W$_2$MoVS$_8$ (Pmm2, No. 25), biaxial ε$_∥$ = +1.5%, (010) plane by DFT (LDA) => cell volume per atom 17 Å3/atom
2H-aluminium nitride, uniaxial strain ε = +1% along [11$\bar{2}$0] by PET-MAD-S 1.6 (machine-learned potential) => cell volume per atom 10 Å3/atom [measured: unstrained AlN (P63mc): volume = 10.43 Å³/atom (diffraction)]
MoHg$_6$ (Fm$\bar{3}$m, No. 225) by MACE-MPA-0 (machine-learned potential) => cell volume per atom 23 Å3/atom
Zn$_5$S$_2$Se$_3$ (I$\bar{4}$m2, No. 119) by DFT-PBE => cell volume per atom 22 Å3/atom